Computed values

Compound	Symmetry	Case	Theory	Result	measured
GeN₂Ti₃	P6₃/mmc, No. 194	-	DFT (r2SCAN)	incompressibility 210 GPa	-
BaNiO₅Y₂	Immm, No. 71	-	hybrid DFT (HSE06)	cutoff MFP giving half of the total lattice thermal conductivity at 300 K by the BTE with the HSE06 hybrid functional 6.3 nm; four-phonon scattering rate normalized to the total rate for heat-carrying phonons at 300 K (BTE at the HSE06 level) 15.0 %	-
ClIn₅Se₅	P2₁/m, No. 11	-	r2SCAN+rVV10	cell volume per atom 26.4 Å³ per atom	volume = 26.20 Å³/atom (diffraction)
C₅Ti₆	P3̄m1, No. 164	-	DFT (r2SCAN)	ΔH_f -0.91 eV per atom	-
Zr3N4	Pnma	-	DD-r2SCANH with spin-orbit coupling	lowest direct band-to-band transition energy minus band gap in DD-r2SCANH 0.04 eV	-
AgGaSeTe	Cc, No. 9	-	r2SCAN+rVV10	rigidity modulus 17 GPa; Young's modulus of elasticity 46 GPa	-
Na₂O₆Si₂Zn	C2/c, No. 15	-	DFT (r2SCAN)	cell volume per atom 13.1 Å³ per atom	volume = 12.91 Å³/atom (293 K, diffraction)
B₂BaSe₆	Cmce, No. 64	-	DFT (r2SCAN)	net magnetization 0.00 μB per atom	-
Ag₂CdSiTe₄	I4̄, No. 82	temperature: 300	Boltzmann equation in r2SCAN	directionally averaged lattice thermal conductivity κ_L at 300 K from the r2SCAN phonon BTE 1.02 W/m·K; lattice thermal conductivity along the least conductive direction at 300 K (r2SCAN) 1.01 W/m·K; lattice thermal conductivity anisotropy κ_max/κ_min at 300 K (r2SCAN) 1.01; average frequency-normalised phonon broadening at 300 K at the r2SCAN level 4.9 %; relative coherence contribution to the lattice thermal conductivity at 300 K (BTE, r2SCAN) 8.96 %	-
HfNi4As2	P42/mnm	(210) surface, no spin	DFT (r2SCAN)	work function Φ 4.35 eV	-
CrSI	Pmmn	-	r2SCAN+rVV10	calculated density 4.56 g/cc; energy above the convex hull of competing phases 11 meV atom⁻¹; cohesive energy 3.62 eV per atom	-
Nb2CAs MAX phase	P63/mmc	-	DFT (r2SCAN)	ω_log (r2SCAN) 26.6 meV; clean-limit London penetration depth (r2SCAN) 46 nm; clean-limit coherence length (r2SCAN) 623 nm; relative spread of the superconducting gap Δ_k across the Fermi surface in r2SCAN 29 %; λ_ep⟨(ħω)²⟩ with the r²SCAN functional 542 meV²	-
InAsS4	P2/m	-	vdW-DF3-opt2	cell volume per atom 20.8 Å³ per atom	-
Ba₂MgO₇Si₂	P4̄2₁m, No. 113	-	DFT (r2SCAN)	lattice thermal conductivity κ_a at 300 K from r2SCAN BTE calculations 4.10 W/m·K; lattice thermal cond. κ_latt ∥ b (T = 300 K, r2SCAN, Boltzmann eq.) 4.10 W/m·K; lattice thermal conductivity along the c axis at 300 K (BTE, r2SCAN) 2.69 W/m·K; phonon mean free path at which the normalized cumulative κ_L reaches 0.5 (BTE with r2SCAN, T = 300 K) 44.2 nm; isotopically pure average lattice thermal conductivity at 300 K (r2SCAN, BTE) 3.67 W/m·K; r2SCAN BTE 4ph share of heat-carrying phonon scattering at T = 300 K 5.7 %	-
MgO	Fm-3m	-	DFT (r2SCAN)	cell volume per atom 9.3 Å³ per atom	volume = 9.44 Å³/atom (diffraction)
ordered GaTe₀.₅Se₀.₅	P6̄m2, No. 187	-	r2SCAN+rVV10	cell volume per atom 27.3 Å³ per atom	-
AlMgY₃	P4₂nm, No. 102	-	DFT (r2SCAN)	maximum on-site magnetic moment 0.33 μB; magnetization 0.08 T; modulus of the electron spin polarization P(E_F) 21 %	-
AsGe₃Te₆	P2₁/m, No. 11	-	r2SCAN+D4	calculated density 6.02 g/cc; energy above the convex hull of competing phases 85 meV atom⁻¹; DOS(E_F) 0.30 per eV per atom	-
NbNiO₆Sr₂	I4/m, No. 87	-	DFT (r2SCAN)	cell volume per atom 12.0 Å³ per atom	-
Bi₂O₁₂S₃	C2/c, No. 15	(101̄) slab	DFT (r2SCAN)	specific surface energy 0.31 J m-2	-
AlGaO₄Zn	Imma, No. 74	-	Boltzmann equation in the hybrid HSE06	κ_C/(κ_P + κ_C) at 300 K (phonon BTE, HSE06) 1.92 %; ratio of maximum to minimum directional lattice thermal conductivity at 300 K from the Boltzmann transport equation with HSE06 1.06; lattice thermal conductivity along the least conductive direction at 300 K (BTE, HSE06) 23.00 W/m·K; mean fractional phonon linewidth ⟨Γ/ω⟩ at T = 300 K from HSE06 1.3 %; κ_l,avg (HSE06, T = 300 K) 23.69 W/m·K	-
Mg₄O₉V₂	P3̄c1, No. 165	-	r2SCAN+U	calculated direct band gap 2.43 eV	-
BiIn₂	P6₃/mmc, No. 194	-	r2SCAN+rVV10	width of the photon-energy range with indefinite permittivity 0.00 eV; metric chroma (C*) 2; lightness index L* 90; CIE a* 0.00; yellowness (b*) -2; smallest eigenvalue of the plasma frequency tensor 6.36 eV	-
BaGaGe	P6₃/mmc, No. 194	(101̄3) slab	r2SCAN+rVV10	specific surface energy 0.75 J m-2	-
ordered LiIn₀.₅Al₀.₅Te₂	I4̄, No. 82	-	DFT (r2SCAN)	calculated density 4.36 g/cc; energy above the convex hull of competing phases -1 meV atom⁻¹; cohesive energy 3.10 eV per atom	-
vysotskite (PdS)	P4₂/m, No. 84	-	DFT (r2SCAN)	calculated density 6.61 g/cc; energy above the convex hull of competing phases -128 meV atom⁻¹; cohesive energy 3.99 eV per atom	density = 6.6 g/cm³ (tetragonal, 298.15 K), cohesive energy = 724 kJ/mol (heats of formation)
GaNTi₂ MAX phase	-	(101̄0) slab	DFT (r2SCAN)	specific surface energy 1.76 J m-2	-
C₃Cr₂Tb₂	C2/m, No. 12	-	DFT (r2SCAN)	width of the photon-energy range with indefinite permittivity 0.00 eV; metric chroma (C*) 1; lightness index L* 70; CIE a* 1; yellowness (b*) 0.0; smallest eigenvalue of the plasma frequency tensor 1.59 eV	-
Mo₄Sc₃	I4/mmm, No. 139	(001) slab	DFT (r2SCAN)	specific surface energy 0.83 J m-2	-
GaO₃Sc	Pna2₁, No. 33	-	at 0 K, r2SCAN	max. clamped EO coefficient r_ij 1.00 pm/V; clamped n³r along the optimal direction 7.9 pm/V; maximum clamped n³r/ε (ε along the applied field) 0.57 pm/V	-
Li₂O₉Ti₄	P3̄c1, No. 165	(101̄4) slab	DFT (r2SCAN)	specific surface energy 0.99 J m-2	-
CuAs	P63/mmc	-	DFT (r2SCAN)	rigidity modulus 28 GPa; Young's modulus of elasticity 79 GPa	-